Computed values

ordered Hf0.875Zr0.125N (space group P-6m2, No. 187) by MACE-MPA-0 (machine-learned potential) => elastic constant C44 125.7 GPa, Poisson's ratio (Hill average) 0.264, longitudinal speed of sound in a polycrystal 6.005 km/s, transverse speed of sound in a polycrystal 3.401 km/s, elastic Debye temperature 495.3 K
CdIn2Se4 (space group P-42m), +6.75% shear strain between [110] and [001] by PBEsol => lowest optical phonon at the zone centre (negative if imaginary) 48.52 cm⁻¹
Mg2LaTaO6 (space group R-3), +2% biaxial strain in the (0001) plane by PBEsol => energy relative to the unstrained cell 9.615 meV/atom, mean in-plane stress, positive in tension 6.142 GPa
TaWMo2Se8 (space group P3m1, No. 156) by PBE+D3(BJ) => calculated band gap 0.00 eV
L12 AlPt3, with the lattice vectors of MnPt3 by PBEsol => density of states within about 0.2 eV of the Fermi level 0.655 states/eV per atom, mean Fermi velocity 3.858 10⁵ m/s, shear modulus (Hill average) 108.1 GPa, Young's modulus (Hill average) 284.1 GPa, elastic constant C11 362.7 GPa, elastic constant C12 200.7 GPa
GeS (space group R3m, No. 160), -1% (0001) biaxial strain by rev-vdW-DF2 (remark: without LO-TO splitting) => highest zone-center phonon frequency 206 cm-1
CsFeMo2O8 (space group P-3m1) by SCAN => net magnetic moment 0.42 μB/atom
Cs2TiF6 (space group P-3m1, No. 164), +1.5% (0001) biaxial strain by PET-OMat-S+D3(BJ) (machine-learned potential) => volume 19.1 Å³/atom; vs experiment: unstrained Cs2TiF6 (P-3m1): volume 18.59 Å³/atom (295 K, diffraction)
ordered Li0.5K0.5Br (space group P4/mmm, No. 123) by AM05 (remark: doubtful: it includes the strain energy of another functional's geometry) => formation energy -1.63 eV/atom
L12 Fe3Al by PBEsol => density of states within about 0.2 eV of the Fermi level 0.588 states/eV per atom, mean Fermi velocity 2.708 10⁵ m/s, spin polarisation near the Fermi level -16.15 %, largest spin moment on one atom 2.261 μB; vs experiment: Fe3Al (Fm-3m): ordered moment 2.14 μB (for Fe, Fe I site)
cubic HfO2 by GW (G₀W₀@LDA) => calculated band gap 5.61 eV; vs experiment: HfO2 (amorphous): band gap 5.7 eV (electron energy loss spectroscopy)
In4B4As3Sb5 (space group Pmm2, No. 25) by PBE+D3(BJ) => density of states within about 0.4 eV of the Fermi level 0.194 states/eV per atom
β-InSe by LDA => lowest optical phonon at the zone centre (negative if imaginary) 15.66 cm⁻¹
BiCl3, atomically thin sheet by GLLB-SC => calculated smallest direct gap 5.667 eV
dhcp Al (space group P63/mmc, No. 194) by PBE => density of states within about 0.2 eV of the Fermi level 0.395 states/eV per atom, mean Fermi velocity 13.07 10⁵ m/s
CaPbRu2O6 (space group I-42m, No. 121) by r2SCAN => density of states within about 0.2 eV of the Fermi level 0.325 states/eV per atom, spin polarisation near the Fermi level -81.44 %, largest spin moment on one atom 1.442 μB
Na3Ba3BiP2 (space group P-6), +5.4% shear strain between [0001] and [11-20] by PBEsol => mean electron effective mass 0.20 m_e
TiAl3O6 (space group R3) by HSE03 => calculated band gap 0.00 eV
LaIrGe (space group I41md, No. 109) by r2SCAN => density of states within about 0.2 eV of the Fermi level 0.432 states/eV per atom
Nb2CAs MAX phase by PBEsol => volume 14.0 Å³/atom
ScAgSe2 (space group P212121, No. 19), with the lattice vectors of LuAgSe2 by PBEsol => hole mass (harmonic mean over directions) 0.477 m_e
Mo2Ni (space group Fm-3m) by PET-OMat-S (machine-learned potential) => volume 15.8 Å³/atom
GaAl6NAs6 (space group Cm, No. 8) by PBEsol => formation energy -0.45 eV/atom
NaLi2Sc3N3Cl3 (space group Cm, No. 8), -1.2% (010) biaxial strain by HSE06 => calculated band gap 4.80 eV
Ga3V3N8 (space group P-6, No. 174) by PBEsol => lattice constant a 8.137 Å, lattice constant c 3.135 Å, density 4.378 g/cm³, mean distance to the nearest neighbour 1.789 Å
B2 ZnCu by WC => density of states within about 0.2 eV of the Fermi level 0.239 states/eV per atom, mean Fermi velocity 13.19 10⁵ m/s
HfSnO4 (space group P-4m2, No. 115) by PBEsol => mean electronic relative permittivity 5.311, long-wavelength refractive index (mean over directions) 2.305
rock-salt TaC (space group Fm-3m, No. 225) by r2SCAN (remark: without LO-TO splitting) => highest zone-center phonon frequency 536 cm-1
ordered Cd0.5Mg0.25Zn0.25Te (space group P2221, No. 17) by MACE-MPA-0 (machine-learned potential) => formation energy -0.59 eV/atom
ordered W0.5Mo0.5S2 (space group Pm, No. 6) by PBE+D3(BJ) => static dielectric constant 12.5
MnFePdNi (space group Cmmm, No. 65), 1.5 GPa by LDA => volume 11.4 Å³/atom
InGa5As6 (space group P3m1, No. 156) by PBEsol => formation energy -0.27 eV/atom